DFT results

Calculations on a freestanding sheet of As2Se3 with DFT (PBE) yield a lattice parameter a of 3.774 Å, a b-axis lattice constant of 9.717 Å, an average nearest-neighbor distance of 2.518 Å and an out-of-plane distance between the outermost atoms of 5.768 Å.

With DFT (PBEsol), we obtain for Pb2HfSnO6 [P4/m] a lattice parameter a of 5.716 Å, a lattice parameter c of 4.161 Å, a crystal density of 9.862 g/cm3, an average nearest-neighbor distance of 2.175 Å, a shortest O–X distance (X in the first shell) of 2.047 Å and a distance from oxygen to the furthest atom in its first coordination sphere of 2.081 Å.

Calculations on HgMn3Te4 [P-3m1] (ferromagnetic) with DFT (PBE) yield a lattice parameter a of 4.091 Å, a lattice parameter c of 14.46 Å, a crystal density of 6.940 g/cm3 and an average nearest-neighbor distance of 2.868 Å.

When AgCuO2 (C2/m) is measured, a = 6.076, b = 2.809, c = 5.873 Å (neutron powder diffraction, on the paper's own axes). Calculations on AgCuO2 [C2/m] with DFT (PBE) (remark: doubtful) yield a lattice parameter a of 6.556 Å.

Experiment gives WO3 (P4/nmm) a = 5.25, c = 3.915 Å (tetragonal, above 700 °C). Experiment gives WO3 (monoclinic, P21/c) a density of 7.2 g/cm³. With DFT (PBE), we obtain for WO3 [P4/nmm] a lattice parameter a of 5.343 Å, a lattice parameter c of 4.015 Å, a crystal density of 6.718 g/cm3 and an average nearest-neighbor distance of 1.830 Å.

Calculations on TlTi5S8 [C2/m] (biaxial ε∥ = -2.4%, (001) plane) with r2SCAN meta-GGA yield a lattice parameter a of 17.39 Å, a b-axis lattice constant of 3.349 Å, a lattice parameter c of 9.064 Å, a crystal density of 4.545 g/cm3, an average nearest-neighbor distance of 2.467 Å and a shortest S–X distance (X in the first shell) of 2.378 Å.

With DFT-LDA, we obtain for CuAu-ordered Ga2PAs [P-4m2] a lattice parameter a of 3.884 Å, a lattice parameter c of 5.494 Å, a crystal density of 4.916 g/cm3 and an average nearest-neighbor distance of 2.365 Å.

With rev-vdW-DF2, we obtain for PbHgSSe [R3m] a lattice parameter a of 4.265 Å, a lattice parameter c of 24.51 Å, a crystal density of 6.693 g/cm3, an average nearest-neighbor distance of 2.703 Å, a shortest Hg–X distance (X in the first shell) of 2.557 Å and a distance from mercury to the furthest atom in its first coordination sphere of 2.820 Å.

With DFT (PBEsol), we obtain for ordered Na0.5Li0.5FeF3 [Amm2] (+1% [001] uniaxial strain) a lattice parameter a of 7.408 Å, a b-axis lattice constant of 2.812 Å, a lattice parameter c of 10.28 Å, a crystal density of 3.964 g/cm3, an average nearest-neighbor distance of 2.072 Å and a shortest Fe–X distance (X in the first shell) of 2.044 Å.

In the lab, Ru (P63/mmc) shows a = 2.71 Å (surface lattice constant of (0001)) and a density of 12.4 g/cm³ (hcp, 298 K). With DFT (PBE), we obtain for Ru a lattice parameter a of 2.720 Å, a lattice parameter c of 4.295 Å, a crystal density of 12.20 g/cm3, an average nearest-neighbor distance of 2.660 Å, a shortest Ru–X distance (X in the first shell) of 2.660 Å and a distance from ruthenium to the furthest atom in its first coordination sphere of 2.720 Å.

Calculations on Li4NiHg2Sn [R3m] (+0.8% [0001] uniaxial strain) with r2SCAN meta-GGA yield a lattice parameter a of 4.478 Å, a lattice parameter c of 22.79 Å, a crystal density of 7.631 g/cm3, an average nearest-neighbor distance of 2.645 Å, a shortest Li–X distance (X in the first shell) of 2.534 Å and a distance from lithium to the furthest atom in its first coordination sphere of 3.372 Å.

With DFT (PBEsol), we obtain for Sr2ZrTiO6 [I4/m] a lattice parameter a of 5.619 Å, a lattice parameter c of 8.084 Å, a crystal density of 5.340 g/cm3 and an average nearest-neighbor distance of 2.099 Å.

Calculations on BiSbSe2Te [C2/m] (-3% [001] uniaxial strain) with PBE+D3(BJ) yield a lattice parameter a of 19.62 Å, a b-axis lattice constant of 4.208 Å, a lattice parameter c of 7.018 Å, a crystal density of 7.133 g/cm3, an average nearest-neighbor distance of 2.877 Å and a shortest Te–X distance (X in the first shell) of 3.159 Å.

Measurements on unstrained ZnS (wurtzite 2H, P63mc) find a density of 4.09 g/cm³ (X-ray density). Measurements on unstrained ZnS (α, P63mc) find a = 3.81, c = 6.26 Å (300 K). With DFT (PBEsol), we obtain for hexagonal ZnS (-1.2% [11-20] uniaxial strain) a lattice parameter a of 3.786 Å, a lattice parameter c of 6.225 Å, a crystal density of 4.224 g/cm3, an average nearest-neighbor distance of 2.314 Å, a shortest S–X distance (X in the first shell) of 2.314 Å and a distance from sulfur to the furthest atom in its first coordination sphere of 2.322 Å.

With r2SCAN meta-GGA, we obtain for Ba2BiTaO6 [P4/mmm] (external pressure of 2.5 GPa) a lattice parameter a of 4.266 Å, a lattice parameter c of 8.571 Å, a crystal density of 8.099 g/cm3, an average nearest-neighbor distance of 2.243 Å, a shortest Bi–X distance (X in the first shell) of 2.133 Å and a distance from bismuth to the furthest atom in its first coordination sphere of 2.366 Å.

With r2SCAN meta-GGA, we obtain for Pt3CoGeSi3 [Pm] a lattice parameter a of 5.462 Å, a b-axis lattice constant of 3.542 Å, a lattice parameter c of 5.986 Å, a crystal density of 11.49 g/cm3, an average nearest-neighbor distance of 2.363 Å and a β (conventional cell) of 90.41 deg.

With DFT (PBEsol), we obtain for a sheet of W2SSe3 a lattice parameter a of 3.240 Å, a b-axis lattice constant of 5.608 Å, an average nearest-neighbor distance of 2.461 Å and an out-of-plane distance between the outermost atoms of 3.400 Å.

Calculations on ordered LiTa0.5Nb0.5O3 [R-3] (+2.4% [0001] uniaxial strain) with DFT-LDA yield a lattice parameter a of 5.063 Å, a lattice parameter c of 13.97 Å, a crystal density of 6.166 g/cm3, an average nearest-neighbor distance of 1.955 Å, a shortest Nb–X distance (X in the first shell) of 1.972 Å and a distance from niobium to the furthest atom in its first coordination sphere of 1.972 Å.

Calculations on ordered Sn0.1Ge0.9 [Imm2] (+0.75% [100] uniaxial strain) with DFT (PBEsol) yield a lattice parameter a of 4.111 Å, a b-axis lattice constant of 20.40 Å, a lattice parameter c of 5.753 Å, a crystal density of 5.316 g/cm3, an average nearest-neighbor distance of 2.478 Å and a shortest Ge–X distance (X in the first shell) of 2.462 Å.

With PBE+U, we obtain for Na2NiF5 [C2/m] a lattice parameter a of 11.59 Å, a b-axis lattice constant of 5.531 Å, a lattice parameter c of 7.084 Å and a β (conventional cell) of 115.1 deg.

Calculations on ordered Hf0.25Zr0.75O2 [Pmm2] (+2.4% [001] uniaxial strain) with DFT (PBEsol) yield a lattice parameter a of 3.570 Å, a b-axis lattice constant of 7.137 Å, a lattice parameter c of 5.288 Å, a crystal density of 7.150 g/cm3, an average nearest-neighbor distance of 2.061 Å and a shortest O–X distance (X in the first shell) of 2.052 Å.

Calculations on Ga2B3N3As2 [Cm] with DFT (PBE) yield a lattice parameter a of 10.03 Å, a b-axis lattice constant of 3.224 Å, a lattice parameter c of 7.747 Å, a crystal density of 5.357 g/cm3, an average nearest-neighbor distance of 1.749 Å and a β (conventional cell) of 115.8 deg.

With DFT (PBEsol), we obtain for InAlO3 [R32] (+1.6% biaxial strain in the (11-20) plane) a lattice parameter a of 5.238 Å, a lattice parameter c of 13.83 Å, a crystal density of 5.841 g/cm3, an average nearest-neighbor distance of 1.976 Å, a shortest Al–X distance (X in the first shell) of 1.916 Å and a distance from aluminum to the furthest atom in its first coordination sphere of 2.010 Å.

With DFT (PBEsol), we obtain for ordered Si0.5Sn0.5 [Imm2] (biaxial ε∥ = +2.4%, (001) plane) a lattice parameter a of 4.295 Å, a b-axis lattice constant of 4.349 Å, a lattice parameter c of 17.61 Å, a crystal density of 4.447 g/cm3, an average nearest-neighbor distance of 2.562 Å and a shortest Sn–X distance (X in the first shell) of 2.610 Å.

Measurements on unstrained SrRuO3 (orthorhombic, Pnma) find a density of 6.484 g/cm³. With DFT (PBEsol), we obtain for SrRuO3 [I4/mcm] (-0.5% biaxial strain in the (001) plane) a lattice parameter a of 5.454 Å, a lattice parameter c of 7.938 Å, a crystal density of 6.657 g/cm3, an average nearest-neighbor distance of 2.080 Å, a shortest O–X distance (X in the first shell) of 1.964 Å and a distance from oxygen to the furthest atom in its first coordination sphere of 1.985 Å.

With DFT (PBE), we obtain for Cu2LiScF6 [Fm-3m] (external pressure of 6 GPa) a lattice parameter a of 7.703 Å, a crystal density of 4.257 g/cm3, an average nearest-neighbor distance of 2.054 Å and a mean bond length between the Cu site and its 12 nearest neighbours of 2.724 Å.

Measurements on BiFeO3 (R3c) find a density of 8.4 g/cm³. Measurements on BiFeO3 (R3c) find a = 5.579, c = 13.869 Å (298 K, diffraction). With DFT (PBEsol), we obtain for BiFeO3 [R3c] (spins alternating (0001) planes) a lattice parameter a of 5.544 Å, a lattice parameter c of 13.65 Å, a crystal density of 8.580 g/cm3 and an average nearest-neighbor distance of 2.007 Å.

Calculations on RuCoNi [P3m1] with DFT (PBE) yield a lattice parameter a of 2.593 Å, a lattice parameter c of 6.215 Å, a crystal density of 10.03 g/cm3 and an average nearest-neighbor distance of 2.523 Å.

With DFT (PBEsol), we obtain for CoNi7SiGe7 [Cm] a lattice parameter a of 10.59 Å, a b-axis lattice constant of 6.769 Å, a lattice parameter c of 5.757 Å, a crystal density of 8.098 g/cm3, an average nearest-neighbor distance of 2.313 Å and a β (conventional cell) of 90.04 deg.

With r2SCAN meta-GGA, we obtain for ThAu [Cmcm] (+1.5% biaxial strain in the (001) plane) a lattice parameter a of 3.926 Å, a b-axis lattice constant of 11.95 Å, a lattice parameter c of 4.500 Å, a crystal density of 13.50 g/cm3, an average nearest-neighbor distance of 3.006 Å and a shortest Au–X distance (X in the first shell) of 2.908 Å.

In experiments on unstrained Sb2S3 (stibnite, Pnma), the density is 4.56 g/cm³. With PBE+D3(BJ), we obtain for Sb2S3 [R-3m] (biaxial ε∥ = +2.4%, (0001) plane) a lattice parameter a of 3.972 Å, a lattice parameter c of 26.49 Å, a crystal density of 4.676 g/cm3, an average nearest-neighbor distance of 2.726 Å, a shortest Sb–X distance (X in the first shell) of 2.685 Å and a distance from antimony to the furthest atom in its first coordination sphere of 2.888 Å.

Calculations on GeSi11 [Cm] (biaxial ε∥ = -1.6%, (001) plane) with r2SCAN meta-GGA yield a lattice parameter a of 14.11 Å, a b-axis lattice constant of 3.783 Å, a lattice parameter c of 9.281 Å, a crystal density of 2.659 g/cm3, an average nearest-neighbor distance of 2.334 Å and a shortest Si–X distance (X in the first shell) of 2.327 Å.